PBEsol predicts that zinc blende MgS has a volume of 22.5 Å³/atom. Experiment gives MgS (Fm-3m) a volume of 17.61 Å³/atom (diffraction).
PBEsol gives CdZn2SeTe2 in Cm, No. 8 ((010) biaxial strain, ε = +1.2%) a volume of 28.2 Å³/atom.